Calculated properties

According to DFT (PBE), barium metal (space group Im-3m, No. 229) has a mean density of states in a window of roughly ±0.2 eV centred on EF of 1.235 states/eV per atom and a ⟨vF⟩ of 4.015 10⁵ m/s. According to DFT (PBEsol), Li2NiIn (space group F-43m) has a mean density of states in a window of roughly ±0.2 eV centred on EF of 0.461 states/eV per atom, a ⟨vF⟩ of 6.852 10⁵ m/s, a G_VRH of 29.49 GPa, a Young's modulus (Voigt–Reuss–Hill average) of 76.72 GPa, an elastic constant C11 of 82.37 GPa and an elastic constant C12 of 55.13 GPa. At the WC level, TiW (space group Cmmm, No. 65) shows a mean density of states in a window of roughly ±0.2 eV centred on EF of 1.351 states/eV per atom and a ⟨vF⟩ of 4.153 10⁵ m/s. According to DFT (PBE), Hf2GaAl (space group Cmmm) (+1% biaxial strain in the (010) plane) has a mean density of states in a window of roughly ±0.2 eV centred on EF of 0.736 states/eV per atom, an E_strain of 1.653 meV per atom and a mean biaxial stress (tension positive) of 1.526 GPa. At the DFT-LDA level, GaTaS2Se2 (space group P2/m) shows a mean density of states in a window of roughly ±0.2 eV centred on EF of 0.217 states/eV per atom. According to DFT-LDA, Li2SrGa2 (space group I4/mmm) has a mean density of states in a window of roughly ±0.2 eV centred on EF of 0.315 states/eV per atom. At the r2SCAN meta-GGA level, FePtNi2 (space group Pmmm) (+0.8% biaxial strain in the (001) plane) shows a mean density of states in a window of roughly ±0.2 eV centred on EF of 0.798 states/eV per atom, a ⟨vF⟩ of 3.328 10⁵ m/s, a spin polarization P close to the Fermi level of -60.87 % and a highest spin magnetic moment among all atomic sites of 3.153 μB. According to PBE+D3, Zn3PAs (space group Pmm2) has a mean density of states in a window of roughly ±0.2 eV centred on EF of 0.109 states/eV per atom. According to DFT (PBE), Ba2FeNbO6 (space group P4/mmm) (+1.6% biaxial strain in the (110) plane) has a mean density of states in a window of roughly ±0.2 eV centred on EF of 0.249 states/eV per atom, a spin polarization P close to the Fermi level of -47.29 %, a highest spin magnetic moment among all atomic sites of 3.436 μB, an E_strain of 5.281 meV per atom and a mean biaxial stress (tension positive) of 3.678 GPa. According to revPBE, La2NiO4 (space group I4/mmm, No. 139) (under 2 GPa pressure) has a mean density of states in a window of roughly ±0.2 eV centred on EF of 0.414 states/eV per atom, a spin polarization P close to the Fermi level of -76.02 % and a highest spin magnetic moment among all atomic sites of 0.910 μB. In experiments on La2NiO4 (phase not stated) at ambient pressure, the ordered moment is 1.68 μB (for Ni, neutron diffraction). According to DFT (PBE), double perovskite barium ferromolybdate has a mean density of states in a window of roughly ±0.2 eV centred on EF of 0.214 states/eV per atom, a spin polarization P close to the Fermi level of -100 % and a highest spin magnetic moment among all atomic sites of 3.675 μB. When it is measured, the ordered moment is 4.1 μB (for Fe, 10 K, neutron powder diffraction). According to DFT (PBE), Hf2ZrTiN4 (space group Cm) (-3% biaxial strain in the (001) plane) has a mean density of states in a window of roughly ±0.2 eV centred on EF of 0.311 states/eV per atom.